| Compound | Symmetry | Case | expt. | Method | Remark | net spin moment [μB per atom] |
|---|---|---|---|---|---|---|
| L12 Fe3Ga (1 1 1) | - | 4.2 Å thick | - | DFT (LDA) | - | 1.29 |
| Pt-Ni compound PtNi2 | - | film with its surfaces parallel to the (001) planes, t_film ≈ 12 Å, surface ∥ parent {110}_cubic | - | DFT-PBE | - | 0.57 |
| L10 NiFe (1 0 1) | P4/mmm | 12.3 Å thick | - | r2SCAN+rVV10 | - | 1.80 |
| TiNbCoRu | Imma | - | - | WC | - | 0.38 |
| monoclinic MnP2GeSe6 | C2 | two-dimensional structure, layer count 1 | - | DFT-PBE | - | 0.50 |
| monoclinic lithium iron iodide (LiFeI4) | C2/m | two-dimensional structure, 2L | - | rev-vdW-DF2 | - | 0.73 |
| orthorhombic titanium tantalum niobium oxide (TiTa2NbO8) | Imm2 | - | - | HSE03 | doubtful | 0.12 |
| rhombohedral ordered CrCl1.5Br1.5 | R3 | two-dimensional structure, 2L | - | rev-vdW-DF2 | - | 0.75 |
| tetragonal Fe-Co-Ni compound FeCo2Ni (1 1 0) | P4/mmm | 6.9 Å thick | - | WC | - | 1.72 |
| bcc Fe (0 0 1) | Im-3m | 11.2 Å thick | - | DFT-PBE | - | 2.34 |
| orthorhombic titanium vanadium oxide (TiVO4) | Pmn2_1 | - | - | DFT-PBEsol | - | 0.17 |
| cubic Co-Fe compound Co3Fe (1 1 1) | Pm-3m | 6.0 Å thick | - | DFT (LDA) | - | 1.87 |
| monoclinic H4MnO2BrCl | Cm | - | - | DFT (r2SCAN) | not the ground state | 0.56 |
| tetragonal Mn-Ni-Al compound MnNiAl2 (1 1 0) | P4/mmm | 7.9 Å thick | - | DFT (r2SCAN) | - | 0.80 |
| LaMnCoGe | R3m | - | - | DFT-PBEsol | - | 0.67 |
| orthorhombic MnAsO4 | Cmcm | - | - | DFT-PBE | - | 0.67 |
| Heusler FeCo2Ge | Fm-3m | - | saturation moment per atom 1.427 μB (polycrystal, 1.8 K, VSM) | DFT-PBE | - | 1.42 |
| orthorhombic Co-Pt-Au-Cu compound CoPtAuCu | Pmm2 | - | - | DFT-PBEsol | - | 0.57 |
| orthorhombic Co-Ni-Al compound CoNi2Al3 (0 1 0) | Cmmm | 12.3 Å thick | - | DFT-PBE | - | 0.00 |
| BeCo | Pm-3m | (110) surface, 3.6 Å film | - | rSCAN | - | 0.65 |
| Sr2ZrMnO6 | P4/mmm | - | - | PW91 | not the ground state | 0.30 |
| C14 ZrMn2 | - | - | - | WC | - | 0.37 |
| TiTaO4 | P4/mmm | - | - | DFT (r2SCAN) | - | 0.17 |
| TiNbO4 | - | (100) film, about 10 Å thick ({110} on the underlying tetragonal axes), with S for the outermost O | - | DFT-PBEsol | - | 0.07 |
| RuFeCoSi | F-43m | (110) surface, 6.0 Å film | - | DFT (LDA) | - | 0.95 |
| C40 VSi2 (0001) | - | 6.4 Å thick | - | DFT-PBEsol | - | 0.32 |
| cubic Ru-Fe-Pb compound Ru2FePb (1 1 0) | Fm-3m | 8.8 Å thick | - | DFT-PBEsol | - | 0.89 |
| trigonal VTeSe | P3m1 | two-dimensional structure, layer count 1 | - | PBE+D3(BJ) | - | 0.29 |
| orthorhombic BaSrCoNiO5 | Pmmm | - | - | TPSS | - | 0.48 |
| ordered CrI2.5Cl0.5 | - | two-dimensional structure | - | DFT (r2SCAN) | - | 0.75 |
| VSSe | - | sheet | - | RPBE | doubtful | 0.25 |
| Ni-Zn compound NiZn | - | film with its surfaces parallel to the (110) planes, about 12 Å thick, with manganese in place of the outermost zinc | - | DFT-PBE | - | 0.76 |